When Al3 Cu1 Ge2 Mg3 (space group P6̄2m, hexagonal) is calculated with r2SCAN-L, the density of states within about 0.2 eV of the Fermi level is 0.298 states/eV per atom.
When a freestanding sheet of Co1 Cr3 Te8 (space group C2/m, monoclinic) (1 layer) is calculated with DFT-LDA, the net moment is 0.61 μB/atom.
We ran MACE-MPA-0 (machine-learned potential) on a neutral Sb vacancy (site 1 of 2) in Ga7P2As3Sb2 (space group P1) (28-atom cell, from the pure elements) and found that its defect formation energy is 2.04 eV.
We ran r2SCAN meta-GGA on Ni replacing Cu in Co1 Cu1 Sn4 (space group P4/mmm, tetragonal) (1 in 4) and found that its density of states within about 0.4 eV of the Fermi level is 0.408 states/eV per atom.
When an Al2 Ge1 O5(001) slab (space group Cmcm, orthorhombic) (4.7 Å film) is calculated with GGA-PBEsol, the electron affinity is 3.31 eV.
We ran MACE-MPA-0 (machine-learned potential) on the (001) surface of YPt2Ge (space group Pnma) (8.3 Å film) and found that its surface energy is 1.28 J/m2.
We ran r2SCAN+rVV10 on the (001) surface of FeZn2 (space group Cmcm) (6.3 Å film) and found that its density of states within about 0.2 eV of the Fermi level is 0.559 states/eV per atom and its largest spin moment on one atom is 2.995 μB.
We ran r2SCAN meta-GGA on Na replacing Sn in La2 O7 Sn2 (space group Fd3̄m, cubic) (1 in 8) and found that its lattice constant a is 10.79 Å, its mean distance from the doped site to its 6 nearest neighbours is 2.329 Å and its change in volume per atom is 1.628 %.
We ran r2SCAN meta-GGA on Al1 Ga1 Zn2 Zr2 (space group P6̄m2, hexagonal) and found that its density of states within about 0.2 eV of the Fermi level is 0.345 states/eV per atom.
We ran PBEsol+DMFT on neutral antisite Cu on the Co sublattice in Co2 Cu1 Te4 (space group I4₁/amd, tetragonal) (28-atom cell) and found that its largest lasting moment of a d shell in the paramagnet is 0.112 μB and its largest instantaneous moment of a d shell is 1.324 μB.
When a Hg1 S2 Sn1(110) slab (space group P1̄, triclinic) (9.2 Å film) is calculated with r2SCAN+SOC, the work function is 4.85 eV.
When the (110) surface of AuAg5 (space group P4/mmm) (8.2 Å film) is calculated with HISS, the calculated band gap is 0.00 eV.
When Pt replacing Si in wurtzite-stannite Cu₂CdSiS₄ (1 in 4) is calculated with DFT-LDA (remark: doubtful: it includes the strain energy of another functional's geometry), the substitution energy is 2.93 eV.
We ran HSE06 hybrid DFT on Pd replacing Sn in α-PbO2-type SnO₂ (space group Pbcn, orthorhombic) (1 in 8) and found that its calculated widest gap near the Fermi level is 3.131 eV and its calculated gap between filled and empty levels is 3.131 eV. In the lab, SnO2 (Pbcn) shows a band gap of 3.74 eV (film, optical transmission).
When the (001) surface of VSiO3 (space group C2/c) (9.9 Å film) is calculated with MACE-MPA-0 (machine-learned potential) (remark: not the ground state), the surface energy is 1.22 J/m2.
We ran r2SCAN meta-GGA on P substituting for N (next to 2 Al, 1 Ga and 3 Sc) in Sc2Ga3AlN6 (space group C2/m) (1 in 18) and found that its substitution energy is 4.01 eV.